At the r²SCAN level, Hf₂RuV₃ (P6₃/mmc) shows a volume per atom of 16 Å^3/atom.

According to r²SCAN+rVV10, C₃FeO₃Se (P-1) has a volume per atom of 16 Å^3/atom. When it is measured, the volume is 17.62 Å³/atom (diffraction).

According to r²SCAN+rVV10 shifted to the HSE06 gap, scheelite-type H₄NO₄Re has an optical absorption edge at 1 μm⁻¹ (direct transitions only) of 5.82 eV, a calculated E_onset − Eg of 0.09 eV, an optical absorption edge at 10 μm⁻¹ (direct transitions only) of 5.93 eV, an α_direct at λ = 589 nm of 0.00 per μm and an ideal solar cell efficiency for a 0.5 μm thick absorber with direct absorption only of 0.0 %.

According to r²SCAN, O₁₂PoRb₂Te₃ (R-3m) has an energy separation between the two highest valence bands of 0.68 eV.

According to r²SCAN, Cu₂Gd₃Ge₄ (C2/m) has a n(Ge 4s) per atom summed over filled states of 1.3, a centre of gravity of the occupied Ge 4s states with respect to the Fermi energy of -9.10 eV, a n(Ge 4p) per atom summed over filled states of 3.1 and a centre of gravity of the occupied Ge 4p states with respect to the Fermi energy of -3.03 eV.

At the r²SCAN level, BaSr2TeO6 (R-3) shows a shortest Te–O distance of 1.94 angstrom, a shortest Sr–O distance of 2.50 angstrom and a shortest Ba–O distance of 2.61 angstrom.

According to r²SCAN, the Mössbauer signal from 99Ru nuclei in Ca₂RhRuSi₂ (P-4m2) has a Ru isomer shift relative to Ru metal of -0.31 mm/s, a Ru quadrupole interaction eQV_zz of 0.35 mm/s, a Vzz(Ru) of 4.56 ×10²¹ V/m² and a Ru-site field-gradient asymmetry parameter of 0.00.

According to r²SCAN, Ag₂Zn₃Zr (P4/mmm) has an absorption cross section per particle volume (C_abs/V) for a small sphere immersed in water, 400 to 700 nm of 23 μm²/μm³ and an absorption cross section per particle volume (C_abs/V) for a small sphere immersed in water, 700 to 1350 nm of 3.1 μm²/μm³.

According to r²SCAN, Au₄Ge₄Zr₃ (Pm) has a mean net atomic charge of Zr from Bader analysis of 1.60 e, a mean net atomic charge of Au from Bader analysis of -0.82 e and a mean net atomic charge of Ge from Bader analysis of -0.37 e.

According to r²SCAN+rVV10, KLi2AgI4 (I-42m) has an energy separation between the two highest valence bands of 0.11 eV.

According to r²SCAN, InPt₂Y₅ (I4/mcm) has a Drude plasma frequency of 2.24 eV, a vF,rms of 2.32 ×10⁵ m/s, a ρ0λ product of 25.0 ×10⁻¹⁶ Ω m², a minimum plasma frequency of 2.23 eV, a maximum plasma frequency of 2.26 eV and a product of bulk resistivity and mean free path (ρ0λ) along the optimal axis of 24.8 ×10⁻¹⁶ Ω m².

According to r²SCAN, Mg₂RuY (Cmcm) has an ε2 at 0.5 eV excluding the intraband (Drude) term of 59, an ε2 at 0.75 eV excluding the intraband (Drude) term of 53, an ε2 at 1 eV excluding the intraband (Drude) term of 30, an ε2 at 1.25 eV excluding the intraband (Drude) term of 21, an ε2 at 1.5 eV excluding the intraband (Drude) term of 21 and an ε2 at 2 eV excluding the intraband (Drude) term of 18.

At the r²SCAN level, AuBaSn (Imm2) shows an unscreened free-electron (Drude) plasma energy of 2.20 eV, a minimum principal-axis bare plasma energy ħω_p,min of 1.83 eV, a position of the lowest plasmon resonance of 10.55 eV, an absorptance averaged over the solar spectrum in the opaque limit of 51 %, a daylight transmittance of a 10 nm film of 22 % and a width of the hyperbolic frequency range of 0.00 eV.

At the r²SCAN+rVV10 level, Bi₆Ce₂Sr₃Th (C2/m) shows a total magnetic moment per atom of 0.0 μ_B/atom.

At the r²SCAN level, AlCu₄LaSc₂ (R-3m) shows a Vzz(La) of -9.16 ×10²¹ V/m², a La-site field-gradient asymmetry parameter of 0.00, an unsigned quadrupole coupling constant (QCC) of La of 45.6 MHz, a highest La NQR frequency of 9.78 MHz, a Vzz(Sc) of 4.20 ×10²¹ V/m² and a Sc-site field-gradient asymmetry parameter of 0.00.

According to r²SCAN, Ba₂Ga₃Pd₄Si (P-4m2) has a Vzz(Ba) of 2.79 ×10²¹ V/m², a Ba-site field-gradient asymmetry parameter of 0.89, an unsigned quadrupole coupling constant (QCC) of Ba of 15.9 MHz, a highest Ba NQR frequency of 8.94 MHz, a Vzz(Si) of -2.76 ×10²¹ V/m² and a Si-site field-gradient asymmetry parameter of 0.00.

At the r²SCAN+rVV10 level, Br₆Hg₂NaRb (R-3) shows an average Bader volume per Rb atom of 28.8 Å3, an average Bader volume per Na atom of 9.3 Å3, an average Bader volume per Hg atom of 21.0 Å3 and an average Bader volume per Br atom of 38.0 Å3.

At the r²SCAN level, Ge₂Rh₅Si (Pbam) shows an average Bader volume per Rh atom of 15.5 Å3, an average Bader volume per Ge atom of 12.1 Å3 and an average Bader volume per Si atom of 8.9 Å3.

According to r²SCAN, Au₅BaSn₂ (Immm) has an unscreened free-electron (Drude) plasma energy of 4.64 eV, a minimum principal-axis bare plasma energy ħω_p,min of 4.21 eV, a position of the lowest plasmon resonance of 11.26 eV, a LSPR quality factor −ε′/ε″ (λ = 633 nm) of 0.24, an absorptance averaged over the solar spectrum in the opaque limit of 38 % and a daylight transmittance of a 10 nm film of 24 %.

At the r²SCAN level, AuC₂V₃ (P6₃/mmc) shows a shortest V–C distance of 1.97 angstrom and a shortest V–Au distance of 2.84 angstrom.

According to r²SCAN, SCBO (SrCu₂(BO₃)₂) (I-42m) has a band-gap shift per unit pressure of 7.7 meV/GPa, a calculated ∂Eg/∂(ln V) of -0.47 eV, a calculated direct-gap volume deformation potential aV of -0.59 eV, a d ln M/d ln V of 0.03 and an incompressibility K of 60.8 GPa.

At the r²SCAN level, AsCeCuH (P-3m1) shows a volume per atom of 16 Å^3/atom.

According to HSE06, Cs2NaFeH6 (P-3m1) has a calculated bandgap energy of 3.3 eV.

According to r²SCAN shifted to the HSE06 gap, NaEr(SO4)2 (P21/m) has a real part of the refractive index for E ∥ b at 589 nm of 1.61, a n(589 nm) at 32° from the a axis of 1.62 and an index of refraction at 589 nm for light polarized 40° from the c-axis of 1.67.

According to r²SCAN, Fe₂Mg (P6₃/mmc) has an average Bader volume per Mg atom of 6.0 Å3 and an average Bader volume per Fe atom of 18.7 Å3.

According to r²SCAN+U, CaCrF₅ (P2₁/c) has an opposite-spin valence band edge below the VBM of 2.06 eV and an energy of the other spin channel's band edge above the conduction band minimum of 1.37 eV.

At the r²SCAN level, Fe₅Ni₃ (Cmmm) shows an elastic tensor component C11 of 196 GPa, an elastic tensor component C12 of 177 GPa, an elastic tensor component C13 of 145 GPa, an elastic tensor component C22 of 316 GPa, an elastic tensor component C23 of 88.3 GPa and an elastic tensor component C33 of 305 GPa.

According to r²SCAN, As₄HfNi₂Pd₂TiZr (Pm) has a maximum ρλ over the transport axes of 197 ×10⁻¹⁶ Ω m².

At the r²SCAN+rVV10 level, Rb₃Sb₂ScTe₆ (C2/m) shows a calculated minimum direct energy gap of 1.57 eV and a calculated energy gap including spin-orbit interaction of 1.36 eV.

According to r²SCAN, Mg₂Pd₈Te (Immm) has a reflectance at 450 nm of 52 %, a reflectance at 550 nm of 56 %, a reflectance at 633 nm of 58 % and a reflectance at 650 nm of 59 %.

According to r²SCAN+rVV10, Sb₃Sc₂Zr (I4/mmm) has a CIELAB lightness L* of 72, an a* of -1, a b* value of -1 and a colour coordinate C* (CIELAB) of 2.

According to r²SCAN, Ta2RuPt (C2/m) has a volume per atom of 16 Å^3/atom.